Simulation summary

AlGeSe (P-3m1) | r²SCAN+D4 | magnetization M 0.00 μ_B/atom
ZnTe, doped with 10^18.3 cm⁻³ P, grown at 625 °C with anion share 0.8 | r²SCAN (remark: in holes, at the solubility limit) | doping limit in cm⁻³ (log10) 19.08
Na3YBr6 (Fddd) | r²SCAN+rVV10 | ΔEf -1.93 eV/atom
BaSrSi2O6 (P2_1) | r2SCAN meta-GGA | cell volume per atom 15.2 A^3/atom
Cu3NbTe2S2 (Cmm2) | r²SCAN+rVV10 | magnetization M 0.00 μ_B/atom
GaO(OH) (R3m) | r²SCAN, of the electrons alone | RI 1.810 | double refraction 0.043; vs expt.: GaO(OH) (Pnma): refractive index = 1.827 (at 589 nm)
B1 CsBr | r²SCAN+rVV10 | cell volume per atom 47.1 A^3/atom
PtBi2 (P31m), (0001) facet | RPBE | dissociative adsorption barrier of gas-phase H2O (RPBE) 1.65 eV | RPBE transition-state energy for H2O dissociation 1.65 eV | RPBE energy of H2O fragments coadsorbed on neighboring sites 1.06 eV
YBi2O4I (P4/mmm) | r2SCAN meta-GGA | magnetization M 0.00 μ_B/atom
NdThP3Se (P2/m), (001) facet | r2SCAN meta-GGA | specific surface energy 0.39 J/m^2
YRu2B2 (Fddd) | DFT (PBE) | cell volume per atom 14.4 A^3/atom
CsS3 (P-1) | r²SCAN+rVV10 | magnetization M 0.00 μ_B/atom
Pd/Rh(100) system at a growth temperature of 650 K and a deposition flux of 30 monolayers/s | PBE hop and exchange barriers with kinetic Monte Carlo | fraction exchanged into the seed 0.1 %
Cs3As2I9 (P-3m1) | r²SCAN+rVV10 | ρ_calc 4.83 g cm⁻³ | signed distance to the hull of all other phases (positive above) 8 meV/atom | cohesion energy 2.47 eV/atom
MgTi2Rh (P4/nmm), (001) facet | learned potential, on a structure that it relaxed and DFT didn't | hydrogen adsorption energy predicted by a machine-learning interatomic potential on a structure optimised by the potential rather than by DFT -0.07 eV | CO adsorption energy from a machine learning potential (structure relaxed with that potential, not DFT) -1.48 eV | H adsorption energy minus CO adsorption energy from a machine-learned potential (geometry optimised with that potential, not DFT) 1.41 eV
K2ZnBr4 (P2_1/m) | r²SCAN+rVV10 | cell volume per atom 32.0 A^3/atom; vs expt.: volume = 33.26 Å³/atom (291 K, diffraction)